Computed values

| Compound | Symmetry | Case | lab value | Theory | Remark | Result |
|---|---|---|---|---|---|---|
| As2GaIn4Sb3 | Cm | - | - | WC | doubtful: it includes the strain energy of another functional's geometry | mixing energy relative to In4GaAs5 and In4GaSb5 in the Imm2 structure 19.57 meV/atom |
| Sn2GeSi | R3m | Ga substituting for Sn (next to 1 Ge and 3 Si), 1 in 14 | - | optB88-vdW | doubtful: it includes the strain energy of another functional's geometry | energy of substitution -0.02 eV |
| indium gallium aluminum oxide (In2GaAlO6) | Cm | neutral Al_In defect (4-fold site), 30-site supercell | - | HSE06@PBE | - | theoretical largest E_g near the Fermi energy 3.286 eV; theoretical HOMO-LUMO gap 3.286 eV |
| CSi3 | R-3m | P_C defect, 1/8 substitution | - | PBEsol | - | energy of substitution -0.55 eV |
| aluminum gallium oxide (AlGaO3) | R3c | (11-20) slab, thickness t = 7.3 Å | AlGaO3 (alloy, R-3c): band gap = 6.45 eV (film, XPS energy-loss onset) | HSE06@PBE | - | theoretical E_g (direct) 4.100 eV |
| RuPt | P-6m2 | (11-20) surface, 9.6 Å film | - | r²SCAN | - | specific surface energy 2.47 J/m² |
| Li4O6SbV | C2 | neutral O_i defect, 36-site supercell | - | PBE | - | theoretical largest E_g near the Fermi energy 2.155 eV; theoretical HOMO-LUMO gap 0.150 eV |
| Al4AsP3 | P-43m | - | - | PBE | - | m_h* (harmonic average over directions) 0.313 m₀; arithmetic mean of the Voigt and Reuss shear moduli 45.24 GPa; isotropic Young's modulus in the Voigt–Reuss–Hill (VRH) scheme 113.9 GPa; highest phonon frequency at q = 0 for the cell used in the calculation 414.5 cm^-1; mixing energy relative to AlAs and AlP in the F-43m structure 6.193 meV/atom; ν_VRH 0.259 |
| Ni-Pt-Fe compound NiPt2Fe3 | C2/m | - | - | PET-OMat-S (machine-learned potential) | - | volume 13.2 Å3/atom |
| AuInTe2 | R3m | Si substituting for In, 25% Si | - | PBEsol | - | D(E) averaged from about 0.4 eV below to about 0.4 eV above E_F 0.283 states/eV per atom |
| alpha-Cl3Ti | - | neutral H_i defect, 32-site supercell | - | PBE+D3(BJ) | - | D(E) averaged from about 0.4 eV below to about 0.4 eV above E_F 0.467 states/eV per atom; spin polarization near the Fermi level 85.09 %; M_tot per cell 7 μ_B; highest spin magnetic moment among all atomic sites 0.728 μ_B |
| AlIn2NSb2 | I-4m2 | (100) slab, thickness t = 6.2 Å | - | PBEsol | - | specific surface energy 0.53 J/m² |
| B2 CoAl | Pm-3m | (110) surface, 5.9 Å film | - | r²SCAN | - | work function φ 4.89 eV |
| AlGaNP | Pmm2 | Sn_Ga defect, 1/8 substitution | - | PET-OMAD-S (machine-learned potential) | - | energy of substitution 1.14 eV |
| Ga2PSb | R3m | (11-20) slab, thickness t = 4.1 Å | - | PBE | - | electron affinity χ 3.75 eV |
| Ge2Se3Sn | P3m1 | - | - | PBEsol | - | volume 23.2 Å3/atom |